Calculated properties

Task: estimate the DFT (PBEsol) result for W6Re (#2).
Answer: a 2.729 angstrom, b-axis length 4.441 angstrom and c lattice constant 9.288 angstrom

Task: estimate the DFT (PBE) result for La incorporated on the Fe sublattice in rhombohedral bismuth ferrite (#161) (1 in 6).
Answer: a 5.732 angstrom, c lattice constant 14.48 angstrom, mean dopant-site bond length (CN = 6) 2.384 angstrom and per-atom volume change ΔV/V0 7.528 %

Q: What does DFT (PBEsol) give for ordered W0.75Mo0.25Si2 (#10)?
A: The a is 4.516 angstrom, the b-axis length is 4.524 angstrom and the c lattice constant is 7.833 angstrom.

Task: estimate the r2SCAN+D3(BJ) result for TaWS2Se2 (#187).
Answer: a 3.311 angstrom and c lattice constant 12.60 angstrom

Task: estimate the DFT (r2SCAN) result for Ta2Nb2CN3 (#156).
Answer: a 2.972 angstrom and c lattice constant 11.49 angstrom

Q: What does DFT (PBE) give for Ti incorporated on the Lu sublattice in LuAP (#160) (1 in 7)?
A: The a is 3.349 angstrom, the c lattice constant is 17.64 angstrom, the mean dopant-site bond length (CN = 6) is 2.096 angstrom and the per-atom volume change ΔV/V0 is -2.230 %.

Task: estimate the DFT (PBEsol) result for LiCrPBr (#156).
Answer: a 3.519 angstrom and c lattice constant 6.475 angstrom

Q: What does DFT (PBEsol) give for ordered W0.6Mo0.4Si2 (#12)?
A: The a is 8.457 angstrom, the b-axis length is 3.202 angstrom, the c lattice constant is 15.01 angstrom, the mass density is 8.478 g/cm³, the mean NN distance is 2.594 angstrom and the conventional-cell β is 99.19 deg.

Q: What does DFT (LDA) give for a 2D form of iron(II) sulfide?
A: The a is 3.519 angstrom, the mean NN distance is 2.133 angstrom, the vertical distance between the top and bottom atoms is 2.410 angstrom and the average distance from S to its 4 nearest neighbors is 2.133 angstrom.

Task: estimate the DFT (r2SCAN) result for In incorporated on the Si sublattice (site 3 of 8) in SnGeSi4 (#8) (1 in 24).
Answer: a 11.23 angstrom, b-axis length 3.969 angstrom, c lattice constant 13.35 angstrom, mean dopant-site bond length (CN = 4) 2.628 angstrom and per-atom volume change ΔV/V0 1.249 %

Q: What does rev-vdW-DF2 give for TiMo3Se3Te5 (#156)?
A: The a is 3.487 angstrom and the c lattice constant is 27.07 angstrom.

Q: What does DFT (r2SCAN) give for LaIrGe3 (#107)?
A: The a is 4.448 angstrom, the c lattice constant is 10.10 angstrom, the mass density is 9.127 g/cm³, the mean NN distance is 2.595 angstrom and the shortest interatomic contact is 2.407 angstrom.
Experimentally, it has a = 4.434 Å (single crystal, 300 K, single-crystal X-ray diffraction).

Q: What does DFT (PBEsol) give for ZrTa3C4 (Pm-3m)?
A: The a is 4.490 angstrom.

Q: What does DFT (r2SCAN) give for CdZn2O3 (#186)?
A: The a is 3.333 angstrom and the c lattice constant is 16.58 angstrom.

Task: estimate the DFT (r2SCAN) result for A15 V3Si (Pm-3n).
Answer: a 4.682 angstrom, mass density 5.853 g/cm³, mean NN distance 2.410 angstrom and average distance from V to its 14 nearest neighbors 2.721 angstrom
Measurements on it find a = 4.712 Å and a density of 5.74 g/cm³ (cubic).

Q: What does DFT (PBEsol) give for bismuth arsenide (#160)?
A: The a is 4.180 angstrom, the c lattice constant is 10.80 angstrom, the mass density is 8.656 g/cm³, the mean NN distance is 2.827 angstrom and the average distance from As to its 6 nearest neighbors is 3.022 angstrom.